crystal & symmetry & method & atomic volume [Å^3/atom] & measured \\
\hline
CuNiGa4S8 & P1 & DFT-r2SCAN & 20.4 & - \\
CsGaS$_2$-mC16 & - & r2SCAN+rVV10 & 30.1 & volume 30.83 Å³/atom (diffraction) \\
ThMnCuGe2 & P4/nmm & DFT-r2SCAN & 18.2 & - \\
ZnPdF$_6$ & R$\bar{3}$ & DFT-r2SCAN & 12.1 & volume 12.10 Å³/atom (diffraction) \\
CuFeSe2 & Pna21 & DFT-r2SCAN & 21.1 & CuFeSe2 (P-42c): volume 21.12 Å³/atom (diffraction) \\
Pd5Tl2Bi & P4/mmm & DFT-r2SCAN & 18.2 & - \\
Sr2Ge & P42/mnm & DFT-PBE & 43.7 & Sr2Ge (Pnma): volume 33.67 Å³/atom (diffraction) \\
LiNbO3-type manganese metatitanate & - & DFT-r2SCAN & 10.7 & MnTiO3 (R-3): volume 10.89 Å³/atom (diffraction) \\